{"compound": "K3Ta2AsS11", "space_group": "Cc", "measured": "optical gap = 2.21 eV (powder, electronic absorption spectroscopy)", "method": "B3LYP", "remark": "it relaxed far from the starting structure", "computed smallest direct band-gap energy Eg,dir [eV]": 3.28}
{"compound": "columbite NiNb2O6", "measured": "band gap = 2.2 eV (columbite-type orthorhombic)", "method": "DFT (LDA)", "computed smallest direct band-gap energy Eg,dir [eV]": 0.87}
{"compound": "monazite-type SrSeO4", "system": "r2SCAN-optimized structure", "method": "r2SCANh", "computed smallest direct band-gap energy Eg,dir [eV]": 5.66}
{"compound": "Sn2P2Se6", "space_group": "P21/c", "measured": "band gap = 1.73 eV (single crystal)", "method": "r2SCANh", "computed smallest direct band-gap energy Eg,dir [eV]": 2.18}
{"compound": "rock-salt AgBr", "space_group": "Fm-3m", "system": "on the r2SCAN structure", "measured": "AgBr (phase not stated): smallest direct gap = 4.44 eV (4.2 K, exciton peak plus binding energy, optical absorption)", "method": "LC-ωPBE", "computed smallest direct band-gap energy Eg,dir [eV]": 8.86}
{"compound": "Bi3(TeO6)(BO3)", "space_group": "P63, #173", "method": "r2SCAN+D3", "computed smallest direct band-gap energy Eg,dir [eV]": 3.42}
{"compound": "Cu3PS4", "space_group": "Pmn21", "method": "vdW-DF2", "computed smallest direct band-gap energy Eg,dir [eV]": 0.53}
{"compound": "Cu2O(SO4)", "space_group": "C2/m, #12", "method": "DFT-PBE", "computed smallest direct band-gap energy Eg,dir [eV]": 0.37}
{"compound": "CoP2", "space_group": "P21/c, #14", "system": "r2SCAN-optimized structure", "measured": "band gap = 0.34 eV (powder, temperature dependence of resistivity)", "method": "PBE0", "computed smallest direct band-gap energy Eg,dir [eV]": 1.38}
{"compound": "RbCuZrS3", "space_group": "Cmcm", "system": "on the r2SCAN structure", "measured": "band gap = 1.44 eV (diffuse reflectance)", "method": "r2SCAN0", "computed smallest direct band-gap energy Eg,dir [eV]": 2.37}
{"compound": "InVO4", "space_group": "Cmcm", "method": "PBE0", "computed smallest direct band-gap energy Eg,dir [eV]": 5.60}
{"compound": "α-CsPbCl3", "system": "at the r2SCAN+rVV10 geometry", "method": "LC-ωPBE", "computed smallest direct band-gap energy Eg,dir [eV]": 6.99}
{"compound": "Tl3AsSe3", "space_group": "R3m, #160", "system": "at the r2SCAN+rVV10 geometry", "measured": "band gap = 1.3 eV", "method": "QSGW with the vertex", "computed smallest direct band-gap energy Eg,dir [eV]": 1.46}
{"compound": "La2O2Te", "space_group": "I4/mmm, #139", "system": "r2SCAN-optimized structure", "method": "G₀W₀@r2SCAN", "computed smallest direct band-gap energy Eg,dir [eV]": 3.92}
{"compound": "K2ZnSn2Se6", "space_group": "P4/ncc, #130", "system": "at the r2SCAN+rVV10 geometry", "method": "LC-ωPBE", "computed smallest direct band-gap energy Eg,dir [eV]": 7.32}
{"compound": "orthorhombic PdS2", "space_group": "Pbca", "system": "on the r2SCAN structure", "method": "PBE0", "computed smallest direct band-gap energy Eg,dir [eV]": 2.70}